Within r2SCAN+rVV10, F3Sn (space group Fm-3m, cubic) is found to have a volume of 20.4 Å³ per atom.
Within DFT-r2SCAN, Br3La2N (space group C2/c, monoclinic) is found to have a volume of 27.8 Å³ per atom.
N2PtZr2 (space group I4/mmm, tetragonal) was studied in DFT-r2SCAN, where its volume equals 12.9 Å³ per atom.
Within r2SCAN+rVV10, thallium bismuth diselenide (space group R-3m, rhombohedral) is found to have a volume of 29.5 Å³ per atom.
Within DFT-r2SCAN, H6TcY2 (space group Fm-3m, cubic) is found to have a volume of 10.0 Å³ per atom.
AlB4MoTc3 (space group Pmm2, orthorhombic) was studied in DFT-HSE06, where its volume equals 10.2 Å³ per atom.
Cu4S3Te (space group R-3m, rhombohedral) was studied in r2SCAN+rVV10, where its volume equals 18.7 Å³ per atom.
Cs2Ra2SnTe (space group P2_1/m, monoclinic) was studied in DFT-r2SCAN, where its volume equals 51.4 Å³ per atom.
Within r2SCAN+rVV10, CaCuIn2 (space group Cmcm) is found to have a volume of 21.8 Å³ per atom. Experiment gives CaCuIn2 (Cmcm) a volume of 22.09 Å³/atom (diffraction).
Within r2SCAN+rVV10, I3O3Tl2 (space group Cm, monoclinic) is found to have a volume of 26.7 Å³ per atom.
As2N3O10Y5 (space group C2/m, monoclinic) was studied in r2SCAN+rVV10, where its volume equals 13.2 Å³ per atom.
sodium nickel trifluoride (space group Pm-3m, cubic) was studied in r2SCAN+U, where its volume equals 12.2 Å³ per atom. As measured, NaNiF3 (Pnma) has a volume of 11.42 Å³/atom (293 K, diffraction).
AlLiSi2Zr (space group P3m1, trigonal) was studied in DFT-r2SCAN, where its volume equals 18.1 Å³ per atom.
Within DFT-r2SCAN, Au2RaSi2 (space group I4/mmm, tetragonal) is found to have a volume of 22.4 Å³ per atom.
BaBiPd (space group P-6m2, hexagonal) was studied in DFT-r2SCAN, where its volume equals 31.8 Å³ per atom.
Within r2SCAN+rVV10, Cl8MgO6Tb6 (space group P-3m1, trigonal) is found to have a volume of 19.9 Å³ per atom.
Mo2O8RbSb (space group P2/c, monoclinic) was studied in r2SCAN+rVV10, where its volume equals 15.8 Å³ per atom.
La3Sb5Zr (space group P6_3/mcm, hexagonal) was studied in r2SCAN+rVV10, where its volume equals 28.4 Å³ per atom.
Sb12B2O21 (space group P1) was studied in DFT-r2SCAN, where its volume equals 17.2 Å³ per atom.
B5Ge2Li5O20Ti3 (space group C2, monoclinic) was studied in DFT-r2SCAN, where its volume equals 10.4 Å³ per atom.
Within DFT-r2SCAN, K2Au (space group I4/mcm) is found to have a volume of 40.5 Å³ per atom.
CaCu3Co4O12 (space group Im-3) was studied in r2SCAN+U, where its volume equals 8.9 Å³ per atom.
Within DFT-r2SCAN, MnGaH3 (space group Pm-3m) is found to have a volume of 9.5 Å³ per atom.
BeF5Lu (space group C2/c, monoclinic) was studied in DFT-r2SCAN, where its volume equals 14.7 Å³ per atom.
silver mercuric iodide (space group Pmn2_1, orthorhombic) was studied in DFT-r2SCAN, where its volume equals 38.4 Å³ per atom. Measurements on Ag2HgI4 (I-4) find a volume of 36.01 Å³/atom (diffraction).
Within DFT-r2SCAN, CaH2 (space group P4/nmm) is found to have a volume of 12.1 Å³ per atom. In experiments on CaH2 (Pnma), the volume is 11.98 Å³/atom (diffraction).
ThMn2B6 (space group Immm) was studied in DFT-r2SCAN, where its volume equals 9.5 Å³ per atom.
Within r2SCAN+rVV10, diantimony trisulfide (space group P2_1/m, monoclinic) is found to have a volume of 24.7 Å³ per atom. When Sb2S3 (Pnma) is measured, the volume is 24.22 Å³/atom (128 K, diffraction).
lead zinc vanadate hydroxide (space group P2_12_12_1, orthorhombic) was studied in r2SCAN+rVV10, where its volume equals 11.8 Å³ per atom.
Within DFT-r2SCAN, HgPb3Sn2 (space group P-62m, hexagonal) is found to have a volume of 28.9 Å³ per atom.
Li2Se2Zn (space group R3m, rhombohedral) was studied in DFT-r2SCAN, where its volume equals 20.2 Å³ per atom.
K2LiNbO4 (space group C2/m) was studied in DFT-r2SCAN, where its volume equals 16.8 Å³ per atom.